DFT results

compound, symmetry, case, measured, theory, remark, result
CrFe2Te4, Cm, on the lattice of CrV2Te4, -, DFT-PBEsol, -, mean distance to the nearest neighbour 2.600 Å; mean distance from the Fe site to its 9 nearest neighbours 2.847 Å
K2PbBr6, I4/m, -, -, DFT-PBEsol, doubtful, static dielectric constant 11.1
C6H4F8N2O6, P-1, 0.5 GPa, -, HSE06+D3, -, longest distance from H to its first shell of neighbours 1.091 Å; change in volume -4.050 %
C10H10Br4N2Pt, C2/m, -, -, HSE06+D3(BJ), -, calculated band gap 1.79 eV
CaWO4, I41/a, -3% uniaxial strain along [001], -, optB88-vdW, -, calculated band gap 4.03 eV
MoIr, Pm-3m, -, -, RPA@r2SCAN, -, formation energy 0.31 eV per atom
Ti2Ta2SSe7, P3m1, same cell size and shape as Hf2Ta2SSe7, -, r2SCAN+D3(BJ), -, density of states within about 0.4 eV of the Fermi level 0.467 states/eV per atom
β-SnS, Cmcm, -, SnS (Pnma): volume 24.19 Å³/atom (diffraction), vdW-DF-C09, -, volume 23.8 Å³ per atom